* HfO2 (hafnium oxide) in C2/m, monoclinic: r²SCAN total (electronic + ionic) dielectric constant 13 [measured: HfO2 (phase not stated): static permittivity = 25 (298 K)]
* BaZnOS (barium zinc oxysulfide) in P63mc, hexagonal: r2SCAN+D4 lowest optical phonon frequency at Γ (imaginary shown as negative) 51.62 cm-1, ε∞ (isotropic average) 4.591, long-wavelength index of refraction (isotropic average) 2.143, linear birefringence (e-ray index minus o-ray index) -0.200
* TiNi2Ge in P63/mmc, hexagonal, lattice parameters set to ZrNi2Ge values: r²SCAN room-temperature resistivity 61 μΩ·cm
* Zn3BiClI2 in Pm, monoclinic: r²SCAN lowest optical phonon frequency at Γ (imaginary shown as negative) -48.80 cm-1
* Ru2Ir in P-6m2, hexagonal: PBEsol+DMFT (remark: doubtful: differences from other cells or methods may come from unequal k-meshes, smearings or other settings) ratio of the quasiparticle effective mass to the band mass 1.127
* Sc6Al2CN in Fm-3m, cubic, -2.4% strain applied along the [111] axis: PET-OMAD-S (machine-learned potential) V/N 17 Å³ per atom
* SnWMoS6 in Cm, monoclinic: rVV10 lowest optical phonon frequency at Γ (imaginary shown as negative) 37.98 cm-1
* RbKAuAs in P21/m, -2.25% biaxial strain in the (010) plane, other dimensions held: r²SCAN (remark: doubtful) total (electronic + ionic) dielectric constant 11
* LuAgOSe in P4/nmm: HSE computed direct band gap 1.820 eV
* tetragonal silicon disulfide: DFT-LDA V/N 21 Å³ per atom [measured: volume = 21.34 Å³/atom (diffraction)]
* SrTa2O6 (strontium metatantalate) in C2/m, monoclinic: GGA-PBEsol relative total energy (P4/mmm phase taken as zero) 39.21 meV per atom
* Cs3SeO4F in P-43m, cubic: HLE16 ε∞ (isotropic average) 2.061, long-wavelength index of refraction (isotropic average) 1.435, linear birefringence (e-ray index minus o-ray index) 0.000
* Ti2HfN3 in Immm, orthorhombic, lattice parameters set to Ti2NbN3 values: GGA-PBEsol λep 0.647, average distance an electron travels between collisions at 300 K 4.698 nm
* Na3BiS4 in I-43m: GGA-PBEsol (remark: doubtful; without LO-TO splitting) top zone-centre optical mode 321 cm-1
* MnAl (manganese aluminum) in Pm-3m, cubic, biaxially strained by -0.8% in the (110) plane: PBEsol+DMFT max. long-lived d moment (PM state) 2.419 Bohr magnetons, largest instantaneous d-shell moment m_inst 2.869 Bohr magnetons
* Rh2In3 in P-3m1, trigonal, -1.6% strain applied along the [0001] axis: r²SCAN mean lateral strain ε_lat 0.456 %
* Pt4GaSn in P4/mmm, tetragonal: GGA-PBEsol (remark: without LO-TO splitting) top zone-centre optical mode 247 cm-1
* CaAl2Te4 in Cccm: HSE03+SOC computed direct band gap 2.031 eV
* MgGe2Zn2O5 in R3m, rhombohedral: GGA-PBEsol V/N 13 Å³ per atom
* Cs2AgRhF6 in Fm-3m, cubic: PET-MAD-S 1.6+D3(BJ) (machine-learned potential) lowest optical phonon frequency at Γ (imaginary shown as negative) 71.44 cm-1
* RbNa2BN2 in I4/mmm, tetragonal: GGA-PBEsol Debye characteristic temperature from elastic data 308.2 K
* SrAgIn in Imm2, orthorhombic, biaxially strained by -1.5% in the (001) plane: HSE computed band-gap energy 0.0 eV
* RuNi2Ge3 in P4/mmm, tetragonal: HISS computed band-gap energy 0.0 eV
* LaZnGa2 in P4/mmm: r2SCAN+SOC near-Fermi-level density of states (DOS, window half-width ≈ 0.2 eV) 0.413 states/eV per atom, Fermi velocity averaged over the Fermi surface 6.402 10⁵ m/s